At the PBE+D3(BJ) level, Hf4S5Te3 (No. 6) ([010] axis strained by +3%, remaining dimensions unchanged) (remark: doubtful) shows a density of states within about 0.4 eV of the Fermi level of 0.108 states/eV per atom.

According to GGA-PBEsol, HfZrNb2O8 (No. 115) (remark: doubtful) has a density of states within about 0.4 eV of the Fermi level of 0.512 states/eV per atom.

At the PBE+D3(BJ) level, HfV4S5Se5 (P3m1) (remark: doubtful) shows a density of states within about 0.4 eV of the Fermi level of 0.600 states/eV per atom and a spin polarisation near the Fermi level of 33.91 %.

According to GGA-PBEsol, Mn4InAlB4 (Cmmm) (no spin) has a density of states within about 0.4 eV of the Fermi level of 0.707 states/eV per atom and an energy relative to the ferromagnetic start of 0.65 meV per Mn atom.

At the GGA-PBEsol level, RuCoNiPdSi8 (R3m) shows a density of states within about 0.4 eV of the Fermi level of 0.295 states/eV per atom.

According to rev-vdW-DF2, GaAlBSb3 (No. 8) has a density of states within about 0.4 eV of the Fermi level of 0.312 states/eV per atom.

According to WC, Ta3Nb4N7 (No. 139) (ordered, space group I4/mmm, 38% unlike pairs) has a density of states within about 0.4 eV of the Fermi level of 0.461 states/eV per atom.

According to AM05, fct CoPt (ferromagnetic) has a density of states within about 0.4 eV of the Fermi level of 1.132 states/eV per atom, a spin polarisation near the Fermi level of -58.92 % and a largest spin moment on one atom of 1.923 μB. Measurements on CoPt (P4/mmm) find an ordered moment of 1.7 μB (for Co, on a powder).